DFT results

HSE06@PBE run on Cl₄PdPt in Pc, two-dimensional (2D) nanosheet, 1 layer thick finished: calculated bandgap energy = 2.64 eV
DFT-LDA run on CrGeTe₃ in R3̄, two-dimensional (2D) nanosheet, number of layers: 2 finished: ionization potential = 5.19 eV
DFT (PBE) run on MoO₆Te in P4mm (remark: doubtful: it includes the strain energy of another functional's geometry) finished: formation enthalpy = -0.98 eV per atom
DFT (PBEsol) run on Mo₃N₂Ti in Imm2, (0 1 0) slab, film thickness 8.4 Å finished: DOS near EF (about ±0.2 eV) = 0.606 states/eV per atom
DFT-LDA run on Ge₂Si₂Sn in Cm, neutral silicon-on-germanium antisite (next to 3 Si and 1 Sn), supercell size: 30 atoms finished: calculated HOMO-LUMO energy gap ΔEHL = 0.161 eV
vdW-DF-cx run on N₂NbTa in Cmc2₁, (1 1 0) slab, film thickness 8.2 Å finished: ionization potential = 2.86 eV
SevenNet-l3i5 (machine-learned potential) run on CdHg₂S₃SnTe in I4/mmm (remark: doubtful: the cell and its end members may not have kept one structure) finished: ΔH_mix relative to CdSnHg₂Te₄ (P4/mmm) and CdSnHg₂S₄ (P4/mmm) = 15.51 meV per atom
r2SCAN meta-GGA run on Ge₃Si in R3m, arsenic at the silicon position, sublattice concentration 1/7 finished: calculated largest energy gap near the Fermi level = 0.572 eV, calculated HOMO-LUMO energy gap ΔEHL = 0.000 eV
r2SCAN meta-GGA run on Ca8BiSb3O2 in Amm2 finished: formation enthalpy = -1.83 eV per atom
MACE-MPA-0+D3(BJ) (machine-learned potential) run on Mg₂N₄SiSn in C2, germanium at the silicon position, sublattice concentration 1/4 finished: substitution energy E_sub = 2.36 eV
DFT (PBEsol) run on AlGaN₆Sc₄ in C2/m, (0 1 0) slab, film thickness 9.2 Å finished: ionization potential = 3.51 eV
revPBE run on ZrO₂ (zirconium(IV) oxide) in P4₂/nmc, (1 0 0) slab, film thickness 7.2 Å finished: electron affinity (EA) = 2.31 eV; vs experiment: ZrO2 (phase not stated): electron affinity = 2.4 eV
DFT (PBEsol) run on TaS₂ (tantalum disulphide), two-dimensional (2D) nanosheet finished: workfunction = 5.13 eV
DFT (PBE) run on Cd5S3SeTe in R3m, (11-20) surface, 6.4 Å film finished: electron affinity (EA) = 4.00 eV
HSE06 hybrid DFT run on CuPt-ordered GaAlAs2 in R3m, (11-20) surface, 4.0 Å film finished: calculated Eg (direct) = 2.637 eV
revPBE run on Cu₂O (red copper oxide) in Pn3̄m, (1 1 1) slab, film thickness 4.9 Å finished: calculated Eg (direct) = 0.843 eV; vs experiment: bulk Cu2O (Pn-3m): band gap = 2.17 eV (300 K, direct)
DFT (PBE) run on Ge₃Si₄Sn in P3m1 finished: length of lattice vector a = 4.035 Å, c = 13.29 Å, calculated density = 3.979 g/cm³, mean nearest-neighbour (NN) spacing = 2.436 Å, mean interatomic distance between germanium and its 4 nearest neighbouring atoms = 2.481 Å
DFT (PBE) run on CaCdC2O6 in R-3, Ga substituting for C, 1 in 8 (remark: doubtful: it includes the strain energy of another functional's geometry) finished: substitution energy E_sub = 3.41 eV
DFT (PBE) run on Hf₃S₄Se₄Zr in P3m1, two-dimensional (2D) nanosheet, number of layers: 2 finished: electron affinity (EA) = 5.20 eV
DFT (PBE) run on As₂MgSn, film, in (112̄0) orientation,, roughly 9 angstroms thick, using the ordered phase's crystallographic axes finished: length of lattice vector a = 7.452 Å, b-axis lattice constant = 7.511 Å, mean nearest-neighbour (NN) spacing = 2.582 Å, geometric thickness (center to center of the outermost atoms) = 7.436 Å
RPBE run on GeSi2N4 in R3m, neutral Ge-on-Si antisite (6-fold site), 28-atom cell, from the pure elements (remark: doubtful: it includes the strain energy of another functional's geometry) finished: formation energy E_f = 3.29 eV
DFT (PBE) run on SnGeSi in P3m1, neutral Si vacancy (next to 3 Ge and 1 Sn), 24-atom cell, from the pure elements finished: formation energy E_f = 1.58 eV
DFT (PBEsol) run on AgCuHf₄ in C2/m, (1 0 0) slab, film thickness 11.3 Å finished: workfunction = 4.01 eV
DFT (PBEsol) run on Pb₂SSe in R3̄m finished: calculated HOMO-LUMO energy gap ΔEHL = 0.156 eV, calculated largest energy gap near the Fermi level = 0.252 eV; vs experiment: PbS0.5Se0.5 (alloy, Fm-3m): band gap = 0.33 eV (300 K)
DFT (PBE) run on CGeSiSn in P3m1, (112̄0) slab, film thickness 5.6 Å finished: surface energy σ = 0.91 J m-2
DFT (PBEsol) run on AlAs₂GaIn₄P₄ in P2, sulfur at the arsenic position, sublattice concentration 1/4 finished: calculated largest energy gap near the Fermi level = 0.488 eV, calculated HOMO-LUMO energy gap ΔEHL = 0.000 eV
r2SCAN meta-GGA run on Li2TaNbO6 in R3 (remark: doubtful: it includes the strain energy of another functional's geometry) finished: formation enthalpy = -2.87 eV per atom
DFT (PBEsol) run on Ga5AlN6 in P31m, (10-10) surface, 14.3 Å film finished: mean nearest-neighbour (NN) spacing = 1.897 Å, slab thickness between the outermost nuclei = 12.75 Å, shortest interatomic distance = 1.831 Å
PBEsol+D3(BJ) run on Ca₄SeTe₃ in Pm3̄m finished: mean atomic volume = 28.7 Å3/atom
PET-OMat-S (machine-learned potential) run on orthorhombic nickel monogermanide, (0 1 0) slab, film thickness 8.6 Å finished: surface energy σ = 1.37 J m-2
revTPSS run on MoSe₄W in P3̄m1, antimony at the tungsten position, sublattice concentration 1/6 (remark: doubtful: it includes the strain energy of another functional's geometry) finished: substitution energy E_sub = 4.18 eV
PBE+D3(BJ) run on beta-trisilicon tetranitride in P6₃/m, carbon at the nitrogen position (site 1 of 2), dopant: C, 6.25% finished: total spin moment per cell = 1 μB, maximum site-projected spin moment = 0.785 μB